Calculated properties

[HSE] cubic BAs: computed smallest direct band-gap energy Eg,dir = 4.11 eV [expt.: smallest direct gap = 4.12 eV (298 K, ellipsometry)]
[r²SCAN] Pb2CdF6 in C2/c: computed smallest direct band-gap energy Eg,dir = 4.06 eV
[HSE] CsI3 in R-3m, no. 166: computed smallest direct band-gap energy Eg,dir = 2.71 eV [expt.: CsI3 (Pnma): band gap = 1.79 eV (single crystal)]
[HSE06+D3] ScAlAs2 in P3m1: computed smallest direct band-gap energy Eg,dir = 1.87 eV, ρ_calc = 4.32 g/cm³
[HSE] Pb2TeI2 in P-3m1, no. 164: computed smallest direct band-gap energy Eg,dir = 2.00 eV
[HSE] BaGe2Cl6 in C2/m, no. 12: computed smallest direct band-gap energy Eg,dir = 3.45 eV
[HSE] LiZnAlF6 in Cmmm, no. 65: computed smallest direct band-gap energy Eg,dir = 8.28 eV
[r²SCAN] alpha-TaO(PO4): computed smallest direct band-gap energy Eg,dir = 4.77 eV